{"formula": "spinel Cr2FeS4", "sg": "Fd-3m, #227", "case": "(001) plane strained biaxially by -1.5%, remaining dimensions unchanged", "xc": "PBE", "remark": "not the ground state", "maximum local spin moment [Bohr magnetons]": 2.988, "E(ε) − E(0) [meV/atom]": 4.619, "average in-plane stress (tensile positive) [GPa]": -2.525, "observed": "Cr2FeS4 (Fd-3m): ordered moment = 3.69 μB (for Fe, at 4 K, by neutron diffraction, on a powder)"}
{"formula": "TlSr", "sg": "Pm-3m, #221", "case": "+2.4% (001) biaxial strain", "xc": "PBEsol", "mean density of states in a window of roughly ±0.2 eV centred on E_F [states/eV per atom]": 0.580, "average band velocity magnitude at E_F [10⁵ m/s]": 7.641, "average in-plane stress (tensile positive) [GPa]": 1.263}
{"formula": "ordered ZnS0.8Se0.2", "sg": "I-4m2, #119", "xc": "PBE", "theoretical band-gap energy [eV]": 1.93}
{"formula": "CdLi2Ge", "sg": "Fm-3m, #225", "xc": "r2SCAN", "mean density of states in a window of roughly ±0.2 eV centred on E_F [states/eV per atom]": 0.323}
{"formula": "AuPd3", "sg": "Pm-3m, #221", "case": "lattice parameters set to Cu3Au values", "xc": "PBEsol", "min. optical phonon freq. at Γ (imag. as negative) [cm-1]": 183.2}
{"formula": "W2B", "sg": "I4/mcm", "case": "-1% biaxial strain in the (001) plane", "xc": "SCAN", "mean density of states in a window of roughly ±0.2 eV centred on E_F [states/eV per atom]": 0.506}
{"formula": "CaHgOSe", "sg": "P3m1, #156", "xc": "PBEsol", "cell volume per atom [Å³ per atom]": 23.1}
{"formula": "Ca2NH", "sg": "P-3m1, #164", "case": "ε_[0001] = -3%, uniaxial", "xc": "PET-OMat-S+D3(BJ) (machine-learned potential)", "cell volume per atom [Å³ per atom]": 15.2, "observed": "unstrained Ca2NH (Fd-3m): volume = 16.28 Å³/atom (293 K, diffraction)"}
{"formula": "ordered In0.25Ga0.75Te", "sg": "P3m1, #156", "case": "ε_[1-100] = +1%, uniaxial", "xc": "SevenNet-l3i5+D3(BJ) (machine-learned potential)", "E(ε) − E(0) [meV/atom]": 0.419, "longitudinal stress in uniaxial tension (+) or compression (−) [GPa]": 0.433}
{"formula": "epsilon-InSe", "sg": "P-6m2", "case": "+1.5% biaxial strain in the (0001) plane", "xc": "PET-OMAD-S+D3(BJ) (machine-learned potential)", "remark": "without LO-TO splitting", "highest Γ-point phonon frequency [cm-1]": 222, "observed": "unstrained InSe (P-6m2): highest zone-centre phonon = 226 cm⁻¹ (Raman scattering)"}
{"formula": "ordered NiGe0.5Si0.5", "sg": "P2_1/m, #11", "xc": "PBE", "mean density of states in a window of roughly ±0.2 eV centred on E_F [states/eV per atom]": 0.265}
{"formula": "ScInCu2O4", "sg": "P2/m, #10", "xc": "PBEsol", "remark": "without LO-TO splitting", "highest Γ-point phonon frequency [cm-1]": 671}
{"formula": "CoIn2Ag3O6", "sg": "C2/m, #12", "xc": "PBEsol", "conduction-band effective mass [m₀]": 0.41}
{"formula": "Mn2CaO4", "sg": "I4_1/a, #88", "xc": "r2SCAN", "remark": "not the ground state", "cell volume per atom [Å³ per atom]": 11.8, "observed": "Mn2CaO4 (Pbcm): volume = 10.91 Å³/atom (300 K, diffraction)"}
{"formula": "Pd3Be2", "sg": "Fmmm, #69", "xc": "r2SCAN", "ΔH_f [eV/atom]": -0.56}
{"formula": "RhTe2", "sg": "Pnnm", "case": "+1% uniaxial strain along [010]", "xc": "PBE", "E(ε) − E(0) [meV/atom]": 0.852, "longitudinal stress in uniaxial tension (+) or compression (−) [GPa]": 1.109}